Al3In2As5 (#119) / hybrid DFT (HSE06) / theoretical direct gap E_g,dir: 1.596 eV
CdAg2GeS4 (#82), +1.5% (001) biaxial strain / hybrid DFT (HSE06) / theoretical direct gap E_g,dir: 1.960 eV / strain-induced change in total energy: 1.590 meV/atom / mean in-plane stress σ_∥ (positive = tensile): 0.718 GPa [measured: unstrained CdAg2GeS4 (Pna21): band gap = 2.32 eV (UV/vis/NIR diffuse reflectance)]
Zn4CdS5 (#160), under +3.6% shear between [0001] and [11-20] / optB86b-vdW / theoretical direct gap E_g,dir: 1.490 eV [measured: Zn4CdS5 (alloy, F-43m): band gap = 3.25 eV (film, 190 nm, optical absorption)]
BeK4P2 (#166) / DFT (PBEsol) / theoretical direct gap E_g,dir: 1.257 eV